Calculated properties

PBEsol gives sodium silver aluminum oxide (Na2AgAl3O6) (C2/m) (C2/m order with 67% unlike pairs) a cell volume per atom of 10 A^3/atom.
MS2 predicts that Si has a cell volume per atom of 20 A^3/atom. Experimentally, Si (Fd-3m) has a volume of 20.02 Å³/atom (298 K, diffraction).
PBE predicts that Na4SiCS6 (C2) has a cell volume per atom of 23 A^3/atom.
MACE-MPA-0 (machine-learned potential) predicts that strontium manganese bismuth oxide (SrMn2BiO6) (I4mm) (-3.6% uniaxial strain along [100]) has a cell volume per atom of 12 A^3/atom.
PBE gives As5Ga3In3Sb (Cm) (+1.5% uniaxial strain along [010]) a cell volume per atom of 28 A^3/atom.
PBE+U predicts that cobalt iron niobium oxide (Co2FeNbO6) (P2_1/c) has a cell volume per atom of 11 A^3/atom.
vdW-DF2 predicts that ordered Sn0.75Ge0.25O2 (C2/m) has a cell volume per atom of 13 A^3/atom.
MACE-MPA-0+D3(BJ) (machine-learned potential) predicts that Ba3Pb2O7 (I4/mmm) has a cell volume per atom of 17 A^3/atom.
LDA predicts that ordered Ge0.25Si0.75C (Pmm2) has a cell volume per atom of 11 A^3/atom.
PET-OMat-S (machine-learned potential) gives beta1-NiZn (P4/mmm) a cell volume per atom of 12 A^3/atom. Experiment gives it a volume of 12.19 Å³/atom (diffraction).
PBEsol predicts that Au2PSbSi (Amm2) has a cell volume per atom of 21 A^3/atom.
PBE gives MgCu2VO4 (P-6m2) (-0.5% biaxial strain in the (0001) plane) a cell volume per atom of 12 A^3/atom.
r2SCAN predicts that indium gallium nitride (InGa2N3) (P6_3mc) (+1% uniaxial strain along [11-20]) has a cell volume per atom of 13 A^3/atom.
PET-OMat-S (machine-learned potential) predicts that cesium silver fluoride (CsAgF3) (I4/mcm) (-2.4% biaxial strain in the (100) plane) has a cell volume per atom of 19 A^3/atom. In experiments on unstrained CsAgF3 (I4/mcm), the volume is 17.94 Å³/atom (diffraction).
PET-OMat-S (machine-learned potential) gives GeO8SiZr2 (I-4) a cell volume per atom of 10 A^3/atom.
r2SCAN gives MnFe3 (Pmm2) a cell volume per atom of 10 A^3/atom.
PET-OMat-S (machine-learned potential) gives tungsten titanium silicide (WTi3Si4) (Pm) (+1% uniaxial strain along [100]) a cell volume per atom of 15 A^3/atom.
r2SCAN gives titanium tantalum niobium carbide (Ti3Ta2Nb3C4) (P3m1) a cell volume per atom of 14 A^3/atom.
PBEsol predicts that Be5Hf intermetallic (P6/mmm) has a cell volume per atom of 10 A^3/atom.
PET-OMAD-S+D3(BJ) (machine-learned potential) predicts that indium oxide (In2O3) (C2/m) (+1% biaxial strain in the (100) plane) has a cell volume per atom of 13 A^3/atom. Measurements on unstrained In2O3 (R-3c) find a volume of 12.61 Å³/atom (diffraction).
SevenNet-0+D3(BJ) (machine-learned potential) gives gamma-GaSe (R3m) (+1.6% biaxial strain in the (0001) plane) a cell volume per atom of 25 A^3/atom. When unstrained GaSe (P63/mmc) is measured, the volume is 24.24 Å³/atom (diffraction).
LDA gives scandium indium gallium nitride (ScInGaN3) (Cm) a cell volume per atom of 13 A^3/atom.
PBEsol gives RbLuF4 (R-3m) (remark: doubtful) a cell volume per atom of 16 A^3/atom.
PET-OMat-S+D3(BJ) (machine-learned potential) gives gallium aluminum arsenide (Ga2Al5As7) (C2) a cell volume per atom of 23 A^3/atom.